compound  symmetry  case  theory  remark  result  experiment
TiRu$_6$P$_4$  P$\bar{6}$m2, hexagonal  (20$\bar{2}$1) surface  r²SCAN  -  surface energy per unit area 1.9 J m-2  -
PTeO$_5$  Pnma, orthorhombic  -  G0W0 from r²SCAN  -  hot-electron lifetime at 2 eV (G0W0) 0.9 fs; electron inelastic mean free path λ at 2 eV in the G0W0 approximation 0.6 nm; electron inelastic mean free path λ at 5 eV in the G0W0 approximation 0.6 nm; quasihole lifetime at 2 eV from one-shot GW 7.4 fs; hole IMFP at 2 eV (G0W0) 0.84 nm  -
Fe$_8$Ir  I4/mmm, tetragonal  -  r²SCAN  -  maximum magnetic moment on an individual atom 2.88 Bohr magnetons; volume magnetization μ$_{0M}$ 2.40 T; absolute value of the spin polarization at E$_F$ 52 %; energy advantage of parallel spin alignment over the best alternative arrangement 261 meV per magnetic atom  -
NaYMo2O8  I-4  -  r²SCAN+rVV10  -  shear elastic modulus 41 GPa; Young's modulus of elasticity 108 GPa  -
zircon-type thulium vanadate  -  temperature: 300, grain: 20, mass of: Tm, mass: 60.4  Boltzmann equation in r²SCAN, with Tm's mass set to 60.4  -  relative coherence contribution to the lattice thermal conductivity at 300 K (BTE, r2SCAN, one element's mass changed) 6.05 %; four-phonon scattering fraction for heat-carrying modes at 300 K from the Boltzmann transport equation with r2SCAN and an altered atomic mass for one element 8.8 %; mean free path above which phonons carry half of the heat at 300 K (Boltzmann transport equation, r²SCAN, altered mass for one element) 20.0 nm; lattice thermal conductivity along the a axis at 300 K from the Boltzmann transport equation in r2SCAN with the atomic mass of one element changed 8.38 W/(m·K); r2SCAN lattice thermal conductivity κ$_{lat}$ in the b direction at 300 K from the Boltzmann transport equation with one element's mass altered 8.38 W/(m·K); lattice thermal conductivity along the c axis at 300 K (BTE, r2SCAN, one element's mass modified) 12.24 W/(m·K)  -
ZnInAlTe$_4$  I$\bar{4}$, tetragonal  -  r²SCAN  -  formation energy from the elements -0.5 eV/atom  -
SrZnOTe  P6$_3$mc, hexagonal  -  TASK  -  calculated E$_g$^dir − E$_g$ (TASK) 0.04 eV  -
TbAgSn  P6$_3$mc, hexagonal  -  r²SCAN, with independent particles  -  Im(ñ) of the film at 193 nm 1.96; film n at 193 nm 1.07; thickness needed to block 193 nm light to OD 3 57 nm  -
NaNdFeWO$_6$  P2$_1$, monoclinic  -  r²SCAN  -  cell volume per atom 12 A^3/atom  -
Mg$_3$Te$_2$Se  Cmc2$_1$, orthorhombic  -  HSE06  -  calculated smallest valence-to-conduction band separation at the same k-point 3.37 eV  -
Ca$_2$CuO$_2$Cl  R$\bar{3}$m, rhombohedral  (0001) surface  r²SCAN+rVV10  may be polar  surface energy per unit area 1.9 J m-2  -
Li$_2$CuSn  Fm$\bar{3}$m, cubic  -  r²SCAN  -  magnetic moment 0.0 μ_B/atom  -
PdPt$_4$Sb$_2$  I4/mcm, tetragonal  -  r²SCAN+rVV10  -  crystallographic density D$_x$ 14.44 g/cc; ΔE vs. competing phases 266 meV/atom; cohesion energy 5.00 eV/atom; electronic density of states at the Fermi level N(E$_F$) 0.75 per eV per atom  -
K$_2$Sb$_4$S$_7$  C2/c, monoclinic  -  HSE06 with spin-orbit coupling  -  calculated band-gap energy 2.1 eV  -
hcp palladium  P6$_3$/mmc, hexagonal  -  r²SCAN  -  magnetic moment 0.4 μ_B/atom  -
Cd$_2$ZnTe$_3$  Cc, monoclinic  -  AMSET without the carriers' screening of phonons (r²SCAN's bands fitted to HSE06's, with spin-orbit coupling)  -  hole mobility at 900 K (AMSET) 17 cm² V⁻¹ s⁻¹; peak thermoelectric power factor (PF) for holes calculated with AMSET at 900 K 14.4 μW/(cm K²); Seebeck coefficient calculated with AMSET at 900 K and a hole concentration of 10¹⁹ cm⁻³ 426 μV K⁻¹; dimensionless figure of merit at 900 K, optimized over hole concentration, for an assumed phonon thermal conductivity 0.81; hole drift mobility along the second-best axis at T = 900 K from AMSET 17 cm² V⁻¹ s⁻¹; intrinsic hole–polar-phonon scattering rate at 900 K 162.8 per ps  -
2H-YCuO$_2$  P6$_3$/mmc, hexagonal  temperature: 300, mass of: Y, mass: 175.0  Boltzmann equation in r²SCAN, with Y's mass set to 175  -  κ$_l$,avg (300 K, BTE, r2SCAN, mass of one element modified) 20.06 W/(m·K); lattice thermal conductivity along the most conductive direction at 300 K (BTE, r2SCAN, atomic mass of one element changed) 21.08 W/(m·K); lattice thermal conductivity along the least conductive direction at 300 K (BTE, r2SCAN, one element's atomic mass modified) 19.54 W/(m·K); ratio of maximum to minimum directional lattice thermal conductivity at 300 K from the Boltzmann transport equation with r2SCAN and an altered atomic mass for one element 1.08; κ$_{lat}$ (avg., isotopically pure, 300 K, r2SCAN-BTE, mass of one element modified) 20.25 W/(m·K); mean phonon Γ/ω at 300 K (r2SCAN BTE, atomic mass of one species altered) 1.61 %  -
TlFeMo$_2$O$_8$  P$\bar{3}$, trigonal  -  HSE06, on the structure from r²SCAN+U, of the electrons alone, at long wavelengths  -  index of refraction 1.912; optical anisotropy Δn 0.090  -
Hf3TiC4  Pm-3m  -  r²SCAN  -  root mean square Fermi velocity 6.67 10⁵ m/s; ω$_p$,a 3.37 eV; ħω_p,b 3.37 eV; plasma frequency along the c axis 3.37 eV  -
GeSbS  C2/m, monoclinic  (100) surface  r²SCAN+rVV10  -  E$_{vac}$ − E$_{VBM}$ 4.9 eV  -
ScSe  P63/mmc  -  r²SCAN, intrinsic part, bands filled at 300 K  -  collinear spin Hall conductivity from r2SCAN with spins parallel to the spin current 6 ħ/e S/cm; r2SCAN SHC -25 ħ/e S/cm  -
CsCl-type cesium bromide  -  -  the RPA on the bulk modulus (on r²SCAN's orbitals)  -  B$_{RPA}$ 17 GPa  bulk modulus 15.8 GPa (295 K, average of room-temperature measurements in Landolt-Börnstein)
Sr$_2$PtAs$_2$  C2/m, monoclinic  (112) surface  r²SCAN  -  work function φ 3.7 eV  -
aluminum nitride (AlN)  F$\bar{4}$3m, cubic  -  r²SCAN  -  crystallographic density D$_x$ 3.26 g/cc; ΔE vs. competing phases 24 meV/atom; cohesion energy 5.80 eV/atom  AlN (P63mc): density 3.25 g/cm³ (ceramic), cohesive energy 5.76 eV per atom (heats of formation)